DFT results

Calculations on Ir2NiCu2Al5 (space group Cm) with r²SCAN yield an atomic volume of 14.2 Å3/atom.
With HSE, we obtain for Fr9Bi2Sb (space group Immm) (biaxially strained by -0.75% in the (010) plane) an atomic volume of 54.7 Å3/atom.
Calculations on SbAuF6 (space group Fm-3m) with GGA-PBEsol yield an atomic volume of 20.4 Å3/atom.
Calculations on AlW8 (space group I4/mmm) with MACE-MPA-0 (machine-learned potential) yield an atomic volume of 15.9 Å3/atom.
With r²SCAN, we obtain for Pt7Cu (space group Fm-3m) (under uniaxial strain of +2% in the [111] direction) an atomic volume of 15.0 Å3/atom. Measurements on unstrained Pt7Cu (Fm-3m) find a volume of 14.77 Å³/atom (diffraction).
With MACE-MPA-0 (machine-learned potential), we obtain for Cs2RbAsF6 (space group Fm-3m) (biaxially strained by -2.4% in the (110) plane) an atomic volume of 21.5 Å3/atom.
Calculations on CaHfN2 (space group I41/amd) with GGA-PBEsol yield an atomic volume of 12.6 Å3/atom.
Calculations on SrSiTaVO8 (space group P3) with GGA-PBEsol yield an atomic volume of 13.9 Å3/atom.